{"formula": "Cd2Zn2Se3Te", "sg": "R3m", "xc": "vdW-DF3-opt2", "remark": "doubtful: the gap is so narrow that the bands may be inverted", "hole mass (harmonic mean over directions) [m_e]": 0.126}
{"formula": "chalcopyrite AgAlTe2", "case": "Al-site Ti, doped with 25% titanium", "xc": "PBEsol", "net spin moment of the cell [μB]": 1, "largest spin moment on one atom [μB]": 0.855}
{"formula": "yttrium scandium gallium nitride (YSc4GaN6)", "sg": "P2/m", "case": "neutral N vacancy defect (site 3 of 4), relative to the pure elements, supercell of 24 atoms", "xc": "PBEsol", "formation energy [eV]": 3.93}
{"formula": "FrHClBr", "sg": "Pm", "case": "neutral Br vacancy defect, relative to the pure elements, supercell of 32 atoms", "xc": "r²SCAN", "formation energy [eV]": 3.56}
{"formula": "BiSF", "sg": "P3m1", "xc": "HSE12", "computed smallest direct gap [eV]": 2.416}
{"formula": "Nb-Ru-Pt compound Nb5Ru6Pt", "sg": "C2/m", "case": "Nb-site Ta (site 3 of 3), 1 of 10 replaced", "xc": "vdW-DF2", "substitution energy [eV]": -0.25}
{"formula": "ScRuFe2C", "sg": "P4/mmm", "xc": "r²SCAN", "remark": "doubtful", "density of states within about 0.4 eV of the Fermi level [states/eV per atom]": 0.657}
{"formula": "U-Ru-Al compound URuAl", "sg": "P-62m", "xc": "LDA", "density of states within about 0.4 eV of the Fermi level [states/eV per atom]": 1.850, "spin polarisation near the Fermi level [%]": 35.95, "largest spin moment on one atom [μB]": 1.224}
{"formula": "X2 phase Y2SiO5", "xc": "HSE06", "computed widest gap near the Fermi level [eV]": 6.509, "computed gap between filled and empty levels [eV]": 6.509, "experiment": "optical gap 6.69 eV (8 K)"}
{"formula": "MgYAg6", "sg": "C2/m", "case": "neutral Y vacancy, 32-atom cell", "xc": "r²SCAN+SOC", "density of states within about 0.4 eV of the Fermi level [states/eV per atom]": 0.374}
{"formula": "Zr-Ta-Ir compound ZrTaIr2", "sg": "P4/mmm", "case": "(1 1 0) facet, film thickness 8.4 Å", "xc": "HSE12s", "remark": "doubtful: it includes the strain energy of another functional's geometry", "surface energy [J/m²]": 2.57}
{"formula": "Mg-La-Zn-In compound MgLaZnIn", "sg": "F-43m", "case": "Zn-site Hg, 1 of 8 replaced", "xc": "PBEsol", "substitution energy [eV]": -0.56}
{"formula": "indium aluminum nitride (InAlN2)", "sg": "Pmn21", "case": "neutral In vacancy defect (site 1 of 2), relative to the pure elements, supercell of 32 atoms", "xc": "HSE06", "remark": "doubtful: it includes the strain energy of another functional's geometry", "formation energy [eV]": 5.96}
{"formula": "Tl2HgGeTe4", "sg": "I-42m", "case": "(1 0 0) facet, film thickness 12.5 Å", "xc": "HSE06", "surface energy [J/m²]": 0.12}
{"formula": "Hf2Zr2Ta3NbSn4", "sg": "C2", "xc": "optPBE-vdW", "remark": "doubtful: the cell and its end members may not have kept one structure", "energy of mixing from HfZrNb2Sn2 and HfZrTa2Sn2 in the I4mm structure [meV/atom]": -0.045}
{"formula": "silver copper iodide (AgCu2I4)", "sg": "I-4", "case": "I-site Te, 1 of 20 replaced", "xc": "r²SCAN+SOC", "remark": "doubtful: it includes the strain energy of another functional's geometry", "substitution energy [eV]": 1.08}
{"formula": "SiGe", "sg": "P21/m", "case": "(0 1 0) facet, 7.8-Å-thick slab passivated with hydrogen", "xc": "HSE06", "electron affinity [eV]": 3.11}
{"formula": "PbGeGa2F10", "sg": "C2", "xc": "SevenNet-0 (machine-learned potential)", "highest zone-centre vibration of the computed cell [cm⁻¹]": 545.0}
{"formula": "magnesium zirconium nitride (MgZr3N4)", "sg": "I4/mmm", "case": "N-site P (next to 2 Mg and 4 Zr), 1 of 20 replaced", "xc": "PBEsol", "density of states within about 0.4 eV of the Fermi level [states/eV per atom]": 0.219}
{"formula": "Sc-Ni-Zn-Ga compound Sc4Ni2ZnGa", "sg": "R-3m", "case": "Ni-site Pt, 1 of 8 replaced", "xc": "HSE06", "density of states within about 0.4 eV of the Fermi level [states/eV per atom]": 0.494}
{"formula": "ZnSnSCl2", "sg": "Cmcm", "xc": "GW (G₀W₀@r²SCAN)", "computed band gap [eV]": 3.62}
{"formula": "erbium iron boride (ErFe2B2)", "sg": "I4/mmm", "case": "(1 0 0) facet, film thickness 7.1 Å", "xc": "PBEsol", "density of states within about 0.2 eV of the Fermi level [states/eV per atom]": 1.658, "spin polarisation near the Fermi level [%]": -70.90, "largest spin moment on one atom [μB]": 2.620}
{"formula": "Li-Ag compound Li4Ag3", "sg": "I4/mmm", "xc": "r²SCAN", "reflectance at 589 nm [%]": 86.60, "refractive index at 589 nm": 0.650, "extinction coefficient at 589 nm": 4.084, "refractive index at 193 nm": 0.758, "extinction coefficient at 193 nm": 1.138}
{"formula": "Cd2Zn3O5", "sg": "Imm2", "case": "Cu substituting for Zn (site 1 of 2), 1 in 9", "xc": "r²SCAN+D4", "remark": "doubtful: it includes the strain energy of another functional's geometry", "substitution energy [eV]": 2.55}